DFT results

Q: What does GGA-PBEsol give for Co in Fm-3m?
A: The N(E) within ~0.2 eV of EF is 1.142 states/eV per atom, the average vF is 3.748 10⁵ m/s, the spin polarization near EF is -74.01 % and the maximum local spin moment is 1.618 Bohr magnetons.
As measured, Co (cubic close-packed (fcc), nanocrystalline, Fm-3m) has an ordered moment of 1.8 μB (film, 21.6 nm, for Co, 300 K, SQUID magnetometry).

Task: estimate the GGA-PBE result for monoclinic titanium monoxide.
Answer: N(E) within ~0.2 eV of EF 0.367 states/eV per atom

Q: What does LDA give for Ni3Sn4 in C2/m, no. 12 (-1.5% strain along the [001] axis, no transverse cell relaxation)?
A: The N(E) within ~0.2 eV of EF is 0.407 states/eV per atom.

Q: What does PBE+D3(BJ)+SOC give for ordered Al2Se1.5Te1.5 in P2/m, no. 10?
A: The N(E) within ~0.2 eV of EF is 0.184 states/eV per atom.

Q: What does vdW-DF-cx give for CuC2N2S2 in P-1, no. 2?
A: The N(E) within ~0.2 eV of EF is 0.298 states/eV per atom.

Q: What does WC give for YPdGa2 in Cmmm, no. 65?
A: The N(E) within ~0.2 eV of EF is 0.517 states/eV per atom.

Q: What does GGA-PBEsol give for an isolated sheet of NdLaBr4 (biaxial in-plane strain ε = +3%)?
A: The N(E) within ~0.2 eV of EF is 0.977 states/eV per atom, the spin polarization near EF is 77.68 %, the maximum local spin moment is 3.445 Bohr magnetons, the strain energy is 15.73 meV/atom and the mean in-plane stress (σxx + σyy)/2 (negative in compression) is 1.863 N/m.

Task: estimate the WC result for InH2F in P4/mmm, no. 123.
Answer: N(E) within ~0.2 eV of EF 0.072 states/eV per atom

Task: estimate the LAK result for FeCoNi2 in C2/m, no. 12.
Answer: N(E) within ~0.2 eV of EF 0.715 states/eV per atom, average vF 4.036 10⁵ m/s, spin polarization near EF -66.12 % and maximum local spin moment 2.912 Bohr magnetons

Q: What does r²SCAN give for NiAgCu2 in P2 (+4.5% biaxial strain in the (001) plane, other dimensions held)?
A: The N(E) within ~0.2 eV of EF is 0.534 states/eV per atom.

Q: What does r²SCAN+rVV10 give for VPtS2Se2 in C2/m, no. 12 (+1% uniaxial deformation along [001])?
A: The N(E) within ~0.2 eV of EF is 0.369 states/eV per atom, the spin polarization near EF is 57.08 % and the maximum local spin moment is 1.451 Bohr magnetons.

Task: estimate the r²SCAN result for Zr2Ti2NbN5 in C2/m, no. 12 (under biaxial strain of -2% in the (001) plane).
Answer: N(E) within ~0.2 eV of EF 0.371 states/eV per atom, strain energy 15.15 meV/atom and average of the two in-plane principal stresses (tension taken as positive) -11.26 GPa